| Formula | Symmetry | System | Method | Remark | Maximum zone-center phonon frequency (no LO-TO splitting) [cm-1] | lab value |
|---|---|---|---|---|---|---|
| zinc-blende gallium antimonide | F-43m, No. 216 | (001) plane strained biaxially by +3% | DFT (PBE) | without LO-TO splitting | 206 | unstrained GaSb (zinc blende, F-43m): highest zone-centre phonon 225.6 cm⁻¹ (Raman scattering) |
| HfTa2CN2 | P3m1, No. 156 | - | PET-OMAD-S (machine-learned potential) | without LO-TO splitting | 664 | - |
| ordered Hf0.5Zr0.25Ti0.25O2 | P-42m, No. 111 | (001) plane strained biaxially by -0.75% | DFT (PBEsol) | without LO-TO splitting | 735 | - |
| CuAl5 | P-3m1, No. 164 | uniaxial [0001] strain of -1.5% | MACE-MPA-0 (machine-learned potential) | without LO-TO splitting | 277 | - |
| FeCo2NiB4 | Pm, No. 6 | - | PET-OMat-S (machine-learned potential) | without LO-TO splitting | 730 | - |
| cubic diamond (carbon) | - | (001) plane strained biaxially by -1.5% | GFN1-xTB (tight binding) | without LO-TO splitting | 1351 | unstrained C (diamond, Fd-3m): highest zone-centre phonon 1332 cm⁻¹ (single crystal, Raman) |
| RbGeBrI2 | Cm | +3.6% uniaxial strain along [001], other dimensions held | PET-OMat-S (machine-learned potential) | without LO-TO splitting | 187 | - |
| ordered Mg0.5Zn0.5O | P3m1, No. 156 | (10-10) plane strained biaxially by -3% | DFT (r2SCAN) | without LO-TO splitting | 699 | - |